LDA predicts that tetragonal Pd₂LaP₂ (space group I4/mmm) has a DOS within ~0.2 eV of EF of 0.303 states/eV per atom. PBE predicts that monoclinic PtWHf₂Si₄ (space group Pm) has a DOS within ~0.2 eV of EF of 0.371 states/eV per atom. PBEsol predicts that rhombohedral PtRh (space group R3̄m) (-1.5% isotropic strain within the (101̄0) plane) has a DOS within ~0.2 eV of EF of 1.617 states/eV per atom, a Fermi velocity averaged over the Fermi surface of 4.456 10⁵ m/s, an energy relative to the unstrained structure of 9.266 meV atom⁻¹ and a mean biaxial stress (tension positive) of -7.174 GPa. PBEsol predicts that purple plague (AuAl2) (space group Fm-3m) (at 1.5 GPa) has a DOS within ~0.2 eV of EF of 0.299 states/eV per atom, a Fermi velocity averaged over the Fermi surface of 10.96 10⁵ m/s and a m.p. of 1207 K. Measurements on AuAl2 (Fm-3m) at ambient pressure find a melting point of 1333 K. LDA gives Re3Mn3In2C2 (space group P4mm) (remark: not the ground state) a DOS within ~0.2 eV of EF of 0.973 states/eV per atom, a DOS spin polarization near EF of 7.51 % and a max. atomic spin moment ms of 1.755 μ_B. RPBE gives Fe5Co4Ni (space group P4/mmm) (+1% biaxial strain in the (001) plane) a DOS within ~0.2 eV of EF of 0.835 states/eV per atom, a DOS spin polarization near EF of -67.71 % and a max. atomic spin moment ms of 2.808 μ_B. AM05 predicts that rhombohedral MoNb₂Ta₂C₅ (space group R3̄m) has a DOS within ~0.2 eV of EF of 0.397 states/eV per atom. PBE gives orthorhombic Al₃Cu₂Ir (space group Fmm2) (at the lattice parameters of CoCu₂Al₃) a DOS within ~0.2 eV of EF of 0.343 states/eV per atom. PBEsol+SOC predicts that Ta2Nb2Si3Ge (space group Pm) (+1.5% biaxial strain in the (001) plane, other dimensions held) has a DOS within ~0.2 eV of EF of 0.426 states/eV per atom. PBE predicts that Sr5In4Al (space group P4/mmm) (on the lattice of Sr5Cd4Al) has a DOS within ~0.2 eV of EF of 0.553 states/eV per atom. PBE predicts that cubic Cu₄NbTi (space group F4̄3m) (+1% isotropic strain within the (001) plane) has a DOS within ~0.2 eV of EF of 1.674 states/eV per atom. PW91 gives orthorhombic IrW₅ (space group Cmmm) (pressurized to 7.5 GPa) a DOS within ~0.2 eV of EF of 0.841 states/eV per atom. PBEsol predicts that orthorhombic Sn₂CuCo (space group Pmn2₁) has a DOS within ~0.2 eV of EF of 0.506 states/eV per atom. PBE gives hexagonal ordered W₀.₅Mo₀.₅Ru₃ (space group P6̄m2) (-1% isotropic strain within the (0001) plane) a DOS within ~0.2 eV of EF of 0.978 states/eV per atom. PBEsol predicts that Ni2CuAl3 (space group P4mm) (+2.4% uniaxial strain along [001]) has a DOS within ~0.2 eV of EF of 0.346 states/eV per atom, an energy relative to the unstrained structure of 2.953 meV atom⁻¹ and a σ_uniaxial (tensile > 0) of 3.194 GPa. r²SCAN predicts that orthorhombic NbTa₂TiC₄ (space group Cmmm) (+1.6% isotropic strain within the (001) plane) has a DOS within ~0.2 eV of EF of 0.305 states/eV per atom.